{"compound": "ZrO2", "space_group": "P-3m1", "method": "r2SCAN+rVV10", "B_0 [GPa]": 72, "measured": "ZrO2 (P21/c): bulk modulus 159 GPa (powder, 298 K, synchrotron X-ray diffraction under hydrostatic pressure)"}
{"compound": "CrMn5RhIr5Pd", "space_group": "I4mm", "method": "r²SCAN", "B_0 [GPa]": 212}
{"compound": "Li2ZnF4", "space_group": "P4122", "method": "r²SCAN", "B_0 [GPa]": 67}
{"compound": "CaMgSnTe3", "space_group": "P3m1", "method": "r2SCAN+rVV10", "B_0 [GPa]": 46}
{"compound": "MgV2O6", "space_group": "Pbcn", "method": "r2SCAN+U", "B_0 [GPa]": 65}
{"compound": "BaCu2Te2", "space_group": "Pnma", "method": "r²SCAN", "B_0 [GPa]": 52}
{"compound": "Ti2CuO", "space_group": "P4/nmm", "method": "r²SCAN", "B_0 [GPa]": 187}
{"compound": "TiV2CrTc2", "space_group": "Cmmm", "method": "r²SCAN", "B_0 [GPa]": 195}